We ran r2SCAN meta-GGA on CoRu8Nb2Ta [No. 8] (-1.5% (001) biaxial strain) and found that its a-axis length is 9.287 Å, its length of lattice vector b is 5.369 Å, its cell parameter along the c axis is 6.736 Å, its D_calc is 12.20 g/cm³, its mean nearest-neighbour (NN) spacing is 2.670 Å and its shortest Ru–X distance (X in the first shell) is 2.656 Å. When CaSbAsO6 [No. 149] is calculated with HSE06 hybrid DFT, the a-axis length is 5.051 Å, the cell parameter along the c axis is 5.092 Å, the D_calc is 4.911 g/cm³ and the mean nearest-neighbour (NN) spacing is 1.919 Å. When α-tellurium(IV) oxide [No. 92] ([001] axis strained uniaxially by -1%) is calculated with HSE06 hybrid DFT, the a-axis length is 4.871 Å, the cell parameter along the c axis is 7.609 Å, the D_calc is 5.871 g/cm³, the mean nearest-neighbour (NN) spacing is 1.871 Å, the shortest O–X distance (X in the first shell) is 1.871 Å and the largest O–ligand distance in the first coordination shell is 2.115 Å. In the lab, unstrained TeO2 (paratellurite, P41212) shows a density of 5.9 g/cm³ (single crystal, 293 K). In the lab, unstrained TeO2 (α (paratellurite), P41212) shows a = 4.79 Å (single crystal). We ran r2SCAN meta-GGA on HfZr5GaSb2 [Amm2] (-3% biaxial strain in the (001) plane) and found that its a-axis length is 3.809 Å, its length of lattice vector b is 12.79 Å, its cell parameter along the c axis is 7.792 Å, its D_calc is 8.293 g/cm³, its mean nearest-neighbour (NN) spacing is 2.822 Å and its shortest Hf–X distance (X in the first shell) is 2.667 Å. We ran HSE06 hybrid DFT on Zn2SiO4-V [Imma] (+3% biaxial strain in the (001) plane) and found that its a-axis length is 5.925 Å, its length of lattice vector b is 11.87 Å, its cell parameter along the c axis is 8.143 Å, its D_calc is 5.169 g/cm³, its mean nearest-neighbour (NN) spacing is 1.795 Å and its shortest Si–X distance (X in the first shell) is 1.640 Å. As measured, Zn2SiO4 (Imma) has a = 5.74, b = 11.507, c = 8.396 Å (diffraction, on the paper's own axes). As measured, unstrained Zn2SiO4 (beta (modified spinel), Imma) has a density of 5.34 g/cm³. When Al2NiPd6 [No. 69] is calculated with r2SCAN meta-GGA, the a-axis length is 4.024 Å, the length of lattice vector b is 10.34 Å, the cell parameter along the c axis is 12.14 Å, the D_calc is 9.874 g/cm³ and the mean nearest-neighbour (NN) spacing is 2.537 Å. We ran r2SCAN meta-GGA on Ru7Rh [No. 187] (at 10 GPa) and found that its a-axis length is 4.157 Å, its cell parameter along the c axis is 7.692 Å, its D_calc is 11.69 g/cm³, its mean nearest-neighbour (NN) spacing is 2.434 Å and its average distance from the Ru site to its first coordination shell is 2.649 Å. When LaKAs [No. 44] (at 6 GPa) is calculated with r2SCAN meta-GGA, the a-axis length is 4.357 Å, the length of lattice vector b is 4.647 Å, the cell parameter along the c axis is 16.34 Å, the D_calc is 5.080 g/cm³, the mean nearest-neighbour (NN) spacing is 3.032 Å and the shortest As–X distance (X in the first shell) is 2.927 Å. When Fr3HCl2 [P-3m1] is calculated with HSE06 hybrid DFT, the a-axis length is 4.940 Å, the cell parameter along the c axis is 12.17 Å, the D_calc is 4.785 g/cm³ and the mean nearest-neighbour (NN) spacing is 3.470 Å. When Co5NiGe3 [No. 193] (at 6 GPa) is calculated with DFT (PBEsol), the a-axis length is 6.822 Å, the cell parameter along the c axis is 4.892 Å, the D_calc is 9.622 g/cm³, the mean nearest-neighbour (NN) spacing is 2.329 Å, the shortest Ge–X distance (X in the first shell) is 2.270 Å and the largest Ge–ligand distance in the first coordination shell is 2.657 Å. We ran r2SCAN meta-GGA on GeSi13 [Cm] (+1.6% uniaxial strain along [010]) and found that its a-axis length is 16.72 Å, its length of lattice vector b is 3.920 Å, its cell parameter along the c axis is 9.422 Å, its D_calc is 2.536 g/cm³, its mean nearest-neighbour (NN) spacing is 2.358 Å and its shortest Ge–X distance (X in the first shell) is 2.399 Å. When Ni3Ti-type Pt3Ti (+1% (0001) biaxial strain) is calculated with r2SCAN meta-GGA, the a-axis length is 5.612 Å, the cell parameter along the c axis is 8.977 Å, the D_calc is 17.18 g/cm³, the mean nearest-neighbour (NN) spacing is 2.768 Å, the shortest Pt–X distance (X in the first shell) is 2.768 Å and the largest Pt–ligand distance in the first coordination shell is 2.807 Å. When unstrained Pt3Ti (D0_24, P63/mmc) is measured, a = 5.52, c = 9.019 Å. When Sn3Te4 [No. 12] is calculated with DFT (PBEsol), the a-axis length is 7.421 Å, the length of lattice vector b is 4.261 Å, the cell parameter along the c axis is 13.80 Å, the D_calc is 6.679 g/cm³, the mean nearest-neighbour (NN) spacing is 3.005 Å and the angle β between the conventional lattice vectors a and c is 99.02 deg. When NiFeF6 [No. 148] (at 8 GPa) is calculated with r2SCAN meta-GGA, the a-axis length is 4.633 Å, the cell parameter along the c axis is 13.08 Å, the D_calc is 4.681 g/cm³, the mean nearest-neighbour (NN) spacing is 1.873 Å, the shortest Ni–X distance (X in the first shell) is 1.875 Å and the largest Ni–ligand distance in the first coordination shell is 1.875 Å. We ran r2SCAN meta-GGA on Ti3SrBa2O9 [No. 8] and found that its a-axis length is 16.92 Å, its length of lattice vector b is 5.634 Å, its cell parameter along the c axis is 3.975 Å, its D_calc is 5.696 g/cm³, its mean nearest-neighbour (NN) spacing is 2.068 Å and its angle β between the conventional lattice vectors a and c is 90.13 deg. When In2GeS4 [I-4m2] (at 8 GPa) is calculated with r2SCAN meta-GGA, the a-axis length is 5.208 Å, the cell parameter along the c axis is 10.07 Å, the D_calc is 5.234 g/cm³, the mean nearest-neighbour (NN) spacing is 2.527 Å, the shortest Ge–X distance (X in the first shell) is 2.504 Å and the largest Ge–ligand distance in the first coordination shell is 2.604 Å.